Simulation summary

Formula & Space group & Case & Theory & Remark & Volume [Å³/atom] & experiment \\
\hline
RaSr4O5 & C2/m & - & PET-MAD-S 1.6 (machine-learned potential) & - & 18.5 & - \\
NbPt$_{4}$S$_{6}$Se$_{4}$ & P3m1 & - & rev-vdW-DF2 & - & 19.7 & - \\
Ga$_{2}$NSb & P3m1 & - & LDA & - & 18.5 & - \\
Ir$_{3}$RuCu$_{2}$ & P4mm & - & BEEF-vdW & - & 13.8 & - \\
Ge2Si & I4/mmm & started as MoSi2 type & SCAN & - & 18.2 & - \\
AgCu2AsS4 & Pmn21 & - & r2SCAN & - & 19.4 & - \\
Rh$_{5}$Ge & C2/m & +1.5% isotropic strain within the (001) plane & PBEsol & - & 13.9 & - \\
2H-copper aluminum dioxide & - & - & SevenNet-0 (machine-learned potential) & - & 10.2 & volume 9.99 Å³/atom (diffraction) \\
Cr$_{2}$Hf$_{2}$C$_{3}$ & R3m & - & PBEsol & - & 11.2 & - \\
Sb$_{4}$AlN$_{3}$As$_{2}$ & Cm & - & PBEsol & - & 20.2 & - \\
Ta2Pd4Au3 & C2/m & - & PBEsol & - & 15.7 & - \\
MgCoNi$_{3}$O$_{8}$ & R$\bar{3}$m & +1.5% isotropic strain within the (11$\bar{2}$0) plane & PET-OMAD-S (machine-learned potential) & - & 10.3 & - \\
Zr$_{2}$NiAs$_{2}$ & P6$_{3}$/mmc & - & PET-OMat-S (machine-learned potential) & - & 17.9 & - \\
carbon dioxide & Pbcn & - & r2SCAN+rVV10 & doubtful & 13.8 & CO2 (Pa-3): volume 14.82 Å³/atom (150 K, diffraction) \\
Au$_{2}$SnTe$_{3}$ & Cmc2$_{1}$ & - & r2SCAN & - & 32.6 & - \\
Ti$_{4}$Si$_{2}$CN & P$\bar{3}$m1 & - & LDA & - & 12.1 & - \\